When Zn2MgS2Se (space group Imm2) is calculated with PBEsol, the lattice parameter a is 3.900 angstrom, the cell length b is 11.84 angstrom, the cell length c is 5.542 angstrom, the ρ is 3.870 g/cm^3 and the average nearest-neighbor distance is 2.362 angstrom. When Hf3GeO8 (space group P-42m) (with the lattice vectors of Hf3ZrO8) is calculated with PBEsol, the frequency of the lowest Γ-point optical mode (negative values denote imaginary frequencies) is 80.45 cm⁻¹, the ε_∞ (isotropic average) is 4.996, the mean long-wavelength refractive index is 2.235 and the birefringence (n_e − n_o) is 0.002. We ran WC on h-BN (space group P63/mmc) (remark: doubtful) and found that its hole conductivity effective mass (directional harmonic mean) is 0.934 mₑ. When GeSiC (space group Imm2) (+2% (001) biaxial strain) is calculated with GFN1-xTB (tight binding), the strain-induced change in total energy is 7.513 meV atom⁻¹ and the mean in-plane stress (negative in compression) is 3.913 GPa. We ran SevenNet-0 (machine-learned potential) on Co4GeSi3 (space group R3) ((0001) in-plane biaxial strain of +1.5%, no out-of-plane cell relaxation) and found that its strain-induced change in total energy is 6.534 meV atom⁻¹ and its mean in-plane stress (negative in compression) is 5.981 GPa. We ran PBEsol+D3(BJ) on CuHP2O6 (space group R32) (remark: doubtful) and found that its DOS near E_F (about ±0.2 eV) is 0.093 states/eV per atom. We ran PET-OMAD-S (machine-learned potential) on K2BrI (space group P4/mmm) and found that its bulk modulus K is 13 GPa. When Pb3Se2Te (space group P-3m1) is calculated with PW91, the theoretical lowest direct bandgap is 0.543 eV. We ran PBE on magnetite (Fe3O4) (space group Fd-3m) (-1.2% (001) biaxial strain) (remark: not the ground state; doubtful) and found that its DOS near E_F (about ±0.4 eV) is 1.001 states/eV per atom and its strain-induced change in total energy is 1.208 meV atom⁻¹. When ZrHfSi4N8 (space group Pm) is calculated with PBEsol, the E_form is -1.1 eV atom⁻¹. When Ca2N (space group R-3m) is calculated with r²SCAN, the lattice parameter a is 3.601 angstrom, the cell length c is 19.29 angstrom, the ρ is 2.165 g/cm^3 and the average nearest-neighbor distance is 2.425 angstrom. When it is measured, a = 3.627, c = 18.972 Å (298 K, diffraction). When FeMn3F8 (space group P2/m) is calculated with PBEsol, the theoretical bandgap is 0.2 eV. When Ti2SiO6 (space group C2) (uniaxial [001] strain of -2%) is calculated with PBE, the volume per atom is 17 Å³ per atom. We ran PBE on TaNbN2 (space group Pmma) and found that its DOS near E_F (about ±0.4 eV) is 0.180 states/eV per atom. When a sheet of BiSc5Se2Te7 is calculated with LAK, the theoretical lowest direct bandgap is 1.145 eV. When GeSiO4 (space group I-4) (-2% (001) biaxial strain) is calculated with PBEsol, the lattice parameter a is 4.874 angstrom, the cell length c is 7.563 angstrom, the ρ is 3.045 g/cm^3, the minimum distance from Si to its nearest neighbors is 1.641 angstrom, the maximum distance from Si to its first-shell neighbors is 1.641 angstrom and the relative change in the (001) interplanar spacing is 1.417 %. We ran rev-vdW-DF2 on MoTiTe4 (space group P-6m2) and found that its E_form is -0.4 eV atom⁻¹. We ran PBE on Hf3Nb3C5 (space group Cm) (-1% biaxial strain in the (100) plane) and found that its DOS near E_F (about ±0.4 eV) is 0.289 states/eV per atom, its strain-induced change in total energy is 3.638 meV atom⁻¹ and its mean in-plane stress (negative in compression) is -4.579 GPa. When Cs2Ge2Cl3I3 (space group P-4m2) is calculated with PBE, the volume per atom is 38 Å³ per atom. We ran PET-OMat-S (machine-learned potential) on TaSiCSn (space group Pmm2) (remark: without LO-TO splitting) and found that its ω_max(Γ) is 806 cm⁻¹. When SnGeSi2O8 (space group Imm2) is calculated with HSE06, the theoretical lowest direct bandgap is 4.585 eV. When NbBiBa2O6 (space group Amm2) is calculated with HSE03, the theoretical bandgap is 1.0 eV. When NbBiBa2O6 (double perovskite, R-3) is measured, the band gap is 2.8 eV (film, 300 K, UV-vis-NIR absorption). We ran HSE06 on Ni3MnF8 (space group P2/m) and found that its largest local magnetic moment (spin contribution) is 4.613 Bohr magnetons. We ran r²SCAN on Fe3Cu3Sb2 (space group P-4m2) and found that its volume per atom is 14 Å³ per atom. When LuYOsMg (space group F-43m) is calculated with PBE, the theoretical bandgap is 0.0 eV. We ran r²SCAN on alpha-AlNaO2 and found that its volume per atom is 9 Å³ per atom. When ZrO2 (space group P42/nmc) (-3% uniaxial strain along [001]) is calculated with GW (G0W0 from PBE), the theoretical lowest direct bandgap is 5.235 eV. As measured, ZrO2 (tetragonal, P42/nmc) has a smallest direct gap of 5.87 eV (film, nanostructure, 5 nm layers in Al2O3 nanolaminate, Al2O3 absorption subtracted, optical transmission and reflection). When AlNiCo2 (space group P-6m2) is calculated with PBE, the Fermi-surface average of v_F is 1.920 10⁵ m/s, the spin polarization ratio near the Fermi energy is -63.70 %, the largest local magnetic moment (spin contribution) is 1.377 Bohr magnetons, the Drude plasma energy ħω_p averaged over directions is 4.753 eV, the ħω_p,ab is 4.856 eV and the intraband plasma energy for polarisation parallel to the c axis is 4.541 eV. We ran optB88-vdW on WMoO5 (space group I4mm) and found that its volume per atom is 18 Å³ per atom. We ran GW (G0W0 from PBEsol) on MgCs2H2F2 (space group I4/mmm) and found that its theoretical bandgap is 6.2 eV. When NaP (space group P4/mmm) is calculated with PBEsol, the E_form is -0.1 eV atom⁻¹. When wurtzite SnC is calculated with PBEsol, the ρ is 6.850 g/cm^3, the average nearest-neighbor distance is 2.173 angstrom, the lattice parameter a is 3.549 angstrom, the cell length c is 5.811 angstrom and the mean distance d_avg of the 4 nearest atoms from the Sn site is 2.175 angstrom.